Computed values

Within DFT-PBEsol, tetragonal CuBS2 [#122] (+3% [001] uniaxial strain) is found to have a volume of 13.9 A^3/atom. Within SevenNet-0 (machine-learned potential), monoclinic ordered Cs0.5K0.5BiO2 [#5] is found to have a minimum optical phonon frequency ω_min at the Γ point (imaginary modes negative) of -35.45 cm⁻¹. hexagonal Hf2N2Se [#194] was studied in DFT (LDA), where its heat of formation equals -1.90 eV per atom. Within DFT-PBEsol, monoclinic AlGa3N3Sb [#8] is found to have a volume of 16.7 A^3/atom. orthorhombic RbNa2H3 [#71] was studied in DFT-PBEsol (remark: without LO-TO splitting), where its ω_max(Γ) equals 893 cm⁻¹. Within DFT-r2SCAN, tetragonal Hf3NbN4 [#139] is found to have a mass density of 12.47 g/cm³, an average distance from each atom to its closest neighbor of 2.234 Å, a lattice parameter a of 4.500 Å, a lattice parameter c of 9.001 Å and an average Nb-site bond length (6 nearest neighbors) of 2.264 Å. Within DFT-PBEsol, tetragonal ordered MgSe0.25Te0.75 [#121] (under biaxial strain of -0.8% in the (001) plane) is found to have a strain energy of 0.456 meV atom⁻¹ and a mean in-plane stress σ∥ (positive = tensile) of -0.287 GPa. Within MS-PBEl, orthorhombic YGaTe2 [#38] is found to have a heat of formation of -1.02 eV per atom. tetragonal ordered NbW0.5Mo0.5 [#99] was studied in DFT-PBEsol, where its volume equals 16.4 A^3/atom. B20 RhGe [#198] was studied in DFT-HSE06 (remark: doubtful: the average over energy may be far from the value at the Fermi level itself, and can even change the other way), where its density of electronic states g(E) within roughly 0.2 eV on either side of the Fermi level equals 0.151 states/eV per atom. K4SeSO6 [P3m1] (-3% biaxial strain in the (0001) plane, other dimensions held) was studied in DFT-HSE06, where its theoretical lowest direct band-gap energy E_dir equals 5.948 eV. orthorhombic TiW2C2 [#71] was studied in SevenNet-l3i5 (machine-learned potential), where its minimum optical phonon frequency ω_min at the Γ point (imaginary modes negative) equals 103.2 cm⁻¹. tetragonal Ti2Au [#139] was studied in DFT-PBEsol, where its minimum optical phonon frequency ω_min at the Γ point (imaginary modes negative) equals 125.8 cm⁻¹. In experiments on ZnO (P63mc), the volume is 11.80 Å³/atom (diffraction). Within r²SCAN+D4, wurtzite ZnO is found to have a volume of 11.7 A^3/atom. trigonal MnHfN2 [#156] was studied in r²SCAN+rVV10 (remark: doubtful: a missing or small moment may come from starting with too little spin, or none), where its heat of formation equals -1.02 eV per atom. Within DFT (LDA), orthorhombic ordered BaTeSe1.5S0.5 [#42] is found to have a theoretical band-gap energy of 0.00 eV. tetragonal Fe2PtPd [#123] (under biaxial strain of +1.6% in the (001) plane) was studied in DFT-r2SCAN, where its lattice parameter a equals 3.918 Å, its lattice parameter c equals 3.650 Å, its mass density equals 12.24 g/cm³, its average distance from each atom to its closest neighbor equals 2.678 Å, its d_min(Fe–first shell) equals 2.678 Å and its maximum first-shell bond length around iron equals 2.771 Å. PtAu3Al8 [Pm-3m] was studied in rMS-RPBEl, where its heat of formation equals -0.62 eV per atom. Within HSE12s, tetragonal HfV2N [#129] is found to have a volume of 12.6 A^3/atom. cubic ScPdZnSn [#216] was studied in DFT-PBEsol, where its bulk modulus B0 equals 107 GPa. monoclinic ordered Cs1.25Rb0.75Te [#6] was studied in SCAN+rVV10, where its volume equals 49.2 A^3/atom. orthorhombic ordered KTa0.5Nb0.5O3 [#44] (+2% (010) biaxial strain, out-of-plane dimension fixed) was studied in MACE-MPA-0 (machine-learned potential), where its strain energy equals 6.332 meV atom⁻¹ and its mean in-plane stress σ∥ (positive = tensile) equals 3.448 GPa. Within r²SCAN+D3(BJ)-ATM, TlCdInI2Br4 [C2] is found to have a heat of formation of -1.09 eV per atom. Within r²SCAN+D3(BJ), monoclinic ordered VS1.5Se0.5 [#6] (with the lattice vectors of Mo2S3Se) is found to have a net magnetization of 0.33 μ_B/atom. rhombohedral KCa2InBr6 [#146] (with the lattice vectors of KSr2InBr6) was studied in DFT-PBEsol (remark: without LO-TO splitting), where its ω_max(Γ) equals 177 cm⁻¹. tetragonal AgBSiO4 [#82] was studied in MACE-MPA-0 (machine-learned potential), where its heat of formation equals -2.18 eV per atom. Experimentally, Li2ZnGeS4 (Pc) has a volume of 19.84 Å³/atom (296 K, diffraction). Within rev-vdW-DF2, tetragonal Li2ZnGeS4 [#121] is found to have a volume of 19.9 A^3/atom. Within MACE-MPA-0 (machine-learned potential), trigonal ordered GeTe1.75Se0.25 [#156] (remark: doubtful: the cell and its end members may not have kept one structure) is found to have a mixing energy relative to GeTe2 and GeSe2 in the P-3m1 structure of 1.184 meV atom⁻¹. Measurements on unstrained WS2 (P63/mmc) find a smallest direct gap of 2.0 eV (300 K, A exciton transition energy, exciton binding not added). Within GFN1-xTB (tight binding), 2H-WS2 [P63/mmc] (+1% biaxial strain in the (0001) plane) (remark: doubtful: it relaxed to a cell whose proportions differ from the given one's by over 8%) is found to have a theoretical lowest direct band-gap energy E_dir of 1.985 eV. Within DFT-r2SCAN, trigonal CSi3 [#156] is found to have a volume of 14.7 A^3/atom. cubic TaRe [#221] was studied in SevenNet-0 (machine-learned potential), where its volume equals 16.4 A^3/atom. Within DFT-PBEsol, rhombohedral ordered YIn0.5Al0.5S3 [#146] (remark: without LO-TO splitting) is found to have an ω_max(Γ) of 330 cm⁻¹.